DFT results

PBEsol run on trigonal MgAl2CGe in P3m1 (remark: doubtful: it includes the strain energy of another functional's geometry) finished: E_f = 0.2 eV atom⁻¹
PET-OMat-S (machine-learned potential) run on tetragonal RuRhAl2 in P4/mmm (remark: without LO-TO splitting) finished: highest phonon wavenumber at q = 0 (without LO–TO splitting) = 358 cm-1
ADP (force field) run on fcc chromium finished: V/N = 13 A^3/atom; vs observed: volume = 12.46 Å³/atom (diffraction)
optB88-vdW run on rhombohedral GaAlO3 in R3c finished: calculated bandgap energy = 3.6 eV; vs observed: GaAlO3 (alloy, R-3c): band gap = 6.45 eV (film, XPS energy-loss onset)
HSE06@PBE run on monoclinic Ga2AlPAs2 in Pm, +2% biaxial strain in the (001) plane, other dimensions held finished: calculated minimum direct band gap = 1.678 eV
PBEsol run on tetragonal strontium magnesium tungstate in I4/m, -1% biaxial strain in the (001) plane finished: calculated bandgap energy = 3.2 eV; vs observed: unstrained Sr2MgWO6 (I4/m): optical gap = 3.6 eV (at room temperature, from the onset of optical absorption)
LDA run on CsCl-type titanium aluminide finished: density of states within about 0.2 eV of the Fermi energy = 1.144 states/eV per atom, mean Fermi speed = 2.780 10⁵ m/s, energy per atom referenced to the CuPt-type structure = -84.21 meV per atom
HSE06@PBE run on CdSiMoO6 in P312, +1.2% uniaxial strain along [1-100] finished: calculated minimum direct band gap = 3.950 eV
PBE+D3(BJ) run on trigonal InAlAsSb in P3m1 finished: E_f = -0.2 eV atom⁻¹
Tersoff (force field) run on trigonal Ge5Si in P-3m1, -2% biaxial strain in the (0001) plane finished: lowest zone-center optical phonon frequency (negative if imaginary) = 55.68 cm-1
PBE run on hexagonal SiGe in P63/mmc (remark: doubtful: it includes the strain energy of another functional's geometry) finished: energy relative to the Cm phase = 314.9 meV per atom
LDA (VWN) run on MnFe3 in P4/mmm finished: net spin moment = 1.8 Bohr magnetons per atom
RPBE run on tetragonal Sr2TiSnO6 in P4mm, +0.75% biaxial strain in the (001) plane finished: electron effective mass m* = 2.92 m₀
PET-OMAD-S (machine-learned potential) run on tetragonal Y6SiC2Pb in P4/mmm finished: bulk elastic modulus = 80 GPa
PBE run on orthorhombic Rb2Pd3Te4 in Fddd, +3% uniaxial strain along [100], other dimensions held finished: calculated bandgap energy = 0.6 eV
r2SCAN run on orthorhombic manganese sulfide in Cmc21 finished: highest spin moment of any atom = 4.172 Bohr magnetons; vs observed: MnS (α, Fm-3m): ordered moment = 5 μB (for Mn, 4.2 K)
MACE-MPA-0+D3(BJ) (machine-learned potential) run on cristobalite-type boron phosphate, +0.75% biaxial strain in the (001) plane finished: lowest zone-center optical phonon frequency (negative if imaginary) = 221.2 cm-1
RPBE run on fluorite-type CoSi2 in Fm-3m finished: V/N = 13 A^3/atom; vs observed: volume = 12.87 Å³/atom (diffraction)
MACE-MPA-0 (machine-learned potential) run on orthorhombic Fe3Cu5 in Pmm2 finished: lowest zone-center optical phonon frequency (negative if imaginary) = 97.96 cm-1
PET-MAD-S 1.6 (machine-learned potential) run on HfGe5N8 in I-4 finished: V/N = 12 A^3/atom
GFN1-xTB (tight binding) run on cubic Ti4C3N in Pm-3m finished: V/N = 10 A^3/atom
r2SCAN+rVV10 run on CdI2-type hafnium diselenide, -0.5% biaxial strain in the (0001) plane finished: hole effective mass (harmonic mean over directions) = 0.266 m₀, ΔE vs. the undeformed cell = 0.649 meV per atom, average in-plane stress (tensile positive) = -0.765 GPa
revPBE run on MoTe2, sheet finished: VBM depth below vacuum = 4.7 eV
LDA run on rhombohedral TiSn2Se6 in R-3 finished: density of states within about 0.2 eV of the Fermi energy = 0.481 states/eV per atom
PET-OMat-S (machine-learned potential) run on rutile (titanium dioxide) finished: V/N = 11 A^3/atom; vs observed: volume = 10.41 Å³/atom (diffraction)
PBE run on ZnAl in R-3m, +3% biaxial strain in the (0001) plane, other dimensions held (remark: without LO-TO splitting) finished: highest phonon wavenumber at q = 0 (without LO–TO splitting) = 247 cm-1
r2SCAN run on stishovite (SiO2) in P42/mnm finished: calculated bandgap energy = 6.0 eV; vs observed: optical gap = 8.75 eV (single crystal, 290 K, optical absorption threshold)
PBE run on tetragonal Na6Cr2O8BrCl in P4mm, on the lattice of Ag6Cr2O8BrCl finished: calculated minimum direct band gap = 2.727 eV
Stillinger-Weber (force field) run on tetragonal Zn6S5Se in P-4m2, +3% uniaxial strain along [110] finished: V/N = 21 A^3/atom
MACE-MPA-0 (machine-learned potential) run on Ba2OsAlO6 in Fm-3m (remark: not the ground state) finished: lowest zone-center optical phonon frequency (negative if imaginary) = 128.7 cm-1
PBE run on rocksalt rubidium hydride in Fm-3m finished: V/N = 28 A^3/atom; vs observed: volume = 27.35 Å³/atom (298 K, diffraction)
PBEsol run on trigonal CdZn5SeTe5 in P3m1 finished: electron effective mass m* = 0.09 m₀